| formula | space group | system | expt. | method | calculated bandgap energy [eV] |
|---|---|---|---|---|---|
| Bi₂ScIn₃Sb₂Te₁₂ | - | ultrathin sheet, biaxial strain ε_∥ = +1.5% | - | HSEsol | 0.5 |
| HfSnS4 | P-3m1 | - | - | HSE06 | 1.7 |
| InGaSe2 | P-6m2 | +1.6% biaxial strain in the (0001) plane | - | PBEsol+D3(BJ) | 0.2 |
| B4AsSb3 | Amm2 | - | - | PBEsol | 0.6 |
| tungsten disulfide | P6₃/mmc | +3.6% biaxial strain parallel to (0001) | unstrained WS2 (2H, P63/mmc): band gap 1.3 eV (bulk) | PBE+D3(BJ) | 0.5 |
| ordered W₀.₅Mo₀.₅Al₅ | P312 | at a pressure of 12 GPa | - | MS2 | 0.0 |
| YInGa₂O₆ | P3̄m1 | - | - | PBE | 2.0 |
| LiI | P63mc | -1.2% biaxial strain in the (0001) plane | LiI (P63mc): optical gap 6.12 eV (film, exciton spectrum) | GW (G0W0@PBE) | 6.5 |